crystal & space group & case & functional & remark & result & experimental value \\
\hline
K$_3$NbO$_2$SeS & Cmm2, no. 35 & - & r2SCAN meta-GGA & - & volume 28 Å³ per atom & - \\
LaScAl$_2$O$_6$ & P4/mmm, no. 123 & +1.5% shear strain between [100] and [001] & DFT (PBEsol) & - & calculated smallest direct gap 2.193 eV & - \\
HfCr$_3$Al$_2$C$_2$ & P3m1, no. 156 & - & HSE06 hybrid DFT & - & energy of formation 0.1 eV per atom & - \\
Fe$_2$CrCSn & P4/mmm, no. 123 & -1% biaxial strain in the (001) plane & MGGAC & - & density of states within about 0.2 eV of the Fermi level 0.667 states/eV per atom; spin polarisation near the Fermi level -42.59 %; largest spin moment on one atom 2.155 μB & - \\
LiBaPb$_3$B$_3$N$_6$ & R$\bar{3}$m, no. 166 & - & AM05 & - & volume 15 Å³ per atom & - \\
YSc$_4$Ir$_5$ & P4/mmm, no. 123 & +0.8% biaxial strain in the (001) plane & r2SCAN meta-GGA & - & volume 17 Å³ per atom & - \\
Ni$_2$Se$_3$ & Cmcm, no. 63 & - & r2SCAN+rVV10 & - & density 5.808 g/cm³; mean distance to the nearest neighbour 2.307 Å; lattice constant a 5.911 Å; lattice constant b 12.82 Å; lattice constant c 5.347 Å; mean distance from the Ni site to its 4 nearest neighbours 2.326 Å & - \\
fluorite-type PtSn$_2$ & Fm$\bar{3}$m, no. 225 & - & DFT (PBEsol) & - & volume 22 Å³ per atom & volume = 22.19 Å³/atom (diffraction) \\
VMn$_2$Ge & P4/mmm, no. 123 & - & AM05 & - & net moment 0.2 μB per atom & - \\
TaMnSe$_5$ & P2$_1$/m, no. 11 & +1.5% uniaxial strain along [010] & HSE12s & not the ground state & calculated band gap 0.0 eV & - \\
MnCuNi$_2$Al$_4$ & P4/mmm, no. 123 & - & DFT (PBEsol) & - & energy of formation -0.4 eV per atom & - \\
CdZn$_2$HgSe$_3$Te & Cm, no. 8 & Cm order with 50% unlike pairs & HSE06 hybrid DFT & - & energy of formation -0.6 eV per atom & - \\
COSe & R3m, no. 160 & on the lattice of COS & HSE06+D3 & - & calculated band gap 5.1 eV & - \\
hcp Ni & - & - & DFT-LDA & - & volume 10 Å³ per atom & Ni (Fm-3m): volume = 10.94 Å³/atom (293 K, diffraction) \\
γ-MnO2 & C2/m & - & MS0 & not the ground state & calculated band gap 1.5 eV & MnO2 (phase not stated): band gap = 0.25 eV \\
TiMnSe$_4$ & P2/m, no. 10 & - & HSE06 hybrid DFT & - & calculated band gap 0.0 eV & - \\
KAgO2 & C2/m & - & vdW-DF2 & - & lowest optical phonon at the zone centre (negative if imaginary) 100.6 cm⁻¹ & - \\
PtCoNi$_2$Si$_8$ & R$\bar{3}$m, no. 166 & at 6 GPa & rSCAN & - & calculated band gap 0.0 eV & - \\
OsO$_2$F$_4$ & P6$_1$, no. 169 & +0.5% biaxial strain in the (0001) plane & r2SCAN+D3(BJ) & - & lattice constant a 4.925 Å; lattice constant c 27.11 Å; density 5.219 g/cm³; mean distance to the nearest neighbour 1.792 Å; shortest distance from Os to its first shell of neighbours 1.680 Å; longest distance from Os to its first shell of neighbours 1.910 Å & - \\
V$_4$FeSe$_4$ & I4/m, no. 87 & - & r2SCAN meta-GGA & doubtful & density 6.272 g/cm³; mean distance to the nearest neighbour 2.563 Å; lattice constant a 9.100 Å; lattice constant c 3.680 Å; mean distance from the Se site to its 6 nearest neighbours 2.589 Å & - \\
D0c Pt$_3$Al & - & - & DFT-LDA & - & density of states within about 0.4 eV of the Fermi level 0.523 states/eV per atom & - \\
ReMo$_2$Se$_4$Te$_2$ & P3m1, no. 156 & - & DFT-LDA & - & net moment 0.0 μB per atom & - \\
Pu$_4$SeS$_3$ & Pm$\bar{3}$m, no. 221 & +2.4% biaxial strain in the (001) plane, other dimensions held & PBEsol+SOC & - & density of states within about 0.2 eV of the Fermi level 3.076 states/eV per atom; largest spin moment on one atom 4.848 μB; largest orbital moment on one atom, in size 2.276 μB & - \\
Ga2TaSbO8 & Cmmm & at 6 GPa & HSE06 hybrid DFT & - & calculated smallest direct gap 3.629 eV & - \\
CaMn$_2$NbO$_6$ & P1, no. 1 & - & r2SCAN meta-GGA & doubtful & mean electron mass 3.79 electron masses & - \\
CSe$_2$ & P4$_2$/mnm, no. 136 & - & vdW-DF3-opt2 & - & volume 30 Å³ per atom & - \\
MgHf$_2$N & C2/m, no. 12 & - & r2SCAN+rVV10 & - & density of states within about 0.2 eV of the Fermi level 0.505 states/eV per atom; mean Fermi velocity 3.973 10⁵ m/s & - \\
In$_2$Al$_3$AsP$_4$ & R3m, no. 160 & - & r2SCAN meta-GGA & - & mean electron mass 0.35 electron masses & - \\
Al & - & - & r2SCAN meta-GGA & - & density of states within about 0.2 eV of the Fermi level 0.368 states/eV per atom; mean Fermi velocity 14.87 10⁵ m/s; shear modulus (Hill average) 41.58 GPa; Young's modulus (Hill average) 108.6 GPa; elastic constant C11 141.5 GPa; elastic constant C12 69.02 GPa & shear modulus = 27 GPa (291 K), Young's modulus = 70 GPa (fcc), C11 = 107 GPa (face-centred cubic, literature experiment), C12 = 62 GPa (fcc, single crystal, 298 K) \\
Co$_7$Au$_2$ & P$\bar{3}$1m, no. 162 & on the lattice of Pd7Au2 & DFT-LDA & - & density of states within about 0.2 eV of the Fermi level 1.120 states/eV per atom; spin polarisation near the Fermi level -68.85 %; largest spin moment on one atom 1.834 μB & - \\
K$_3$TaSeTe$_3$ & R3m, no. 160 & -1% uniaxial strain along [0001] & HSE06 hybrid DFT & - & lattice constant a 12.34 Å; lattice constant c 7.024 Å; density 4.085 g/cm³; mean distance to the nearest neighbour 2.810 Å; shortest distance from Se to its first shell of neighbours 2.356 Å; longest distance from Se to its first shell of neighbours 2.356 Å & - \\
C8H8O2Te2 & P-1 & -0.5% biaxial strain in the (001) plane & rVV10 & - & volume 11 Å³ per atom & - \\